DFT results

crystal & symmetry & system & functional & remark & result & experimental value \\
\hline
Ga6InAlN8 & P-42m & +1% biaxial strain in the (001) plane & PET-OMAD-S (machine-learned potential) & - & volume 11.8 Å³ per atom & - \\
Hf4Co7Ge6 & Im-3m & - & GGA-PBEsol & doubtful: the average over energy may be far from the value at the Fermi level itself, and can even change the other way & density of states within about 0.4 eV of the Fermi level 0.449 states/eV per atom & - \\
LuTaP2Cl2 & R-3m & at 6 GPa & r2SCAN+rVV10 & - & density of states within about 0.2 eV of the Fermi level 0.444 states/eV per atom & - \\
cubic perovskite STO & - & - & GGA-PBEsol & - & shear modulus (Hill average) 117.4 GPa; Young's modulus (Hill average) 290.6 GPa; elastic constant C11 348.6 GPa; elastic constant C12 103.3 GPa; elastic constant C44 114.0 GPa & shear modulus 115 GPa, Young's modulus 285 GPa, C11 322 GPa (cubic perovskite, resonant ultrasound spectroscopy), C12 100.64 GPa (cubic, single crystal, 298 K), C44 123.6 GPa (cubic, single crystal) \\